Calculated properties

Formula	Symmetry	Case	Functional	Remark	Result	observed
B2 CoFe	-	-1% equibiaxial strain in (001)	EAM (force field)	-	volume 11.3 Å³ per atom	unstrained CoFe (Pm-3m): volume = 11.66 Å³/atom (diffraction)
KAu3S2	C2/m	-2.25% biaxial strain in the (001) plane, other dimensions held	DFT (PBE)	-	electron effective mass 0.39 electron masses	-
CsCuVN2	P-4m2	-	LAK	doubtful	volume 18.0 Å³ per atom	-
Li4CaMgSi2	R3m	+2% biaxial strain in (0001), no Poisson relaxation	DFT (PBEsol)	-	calculated band gap 0.00 eV	-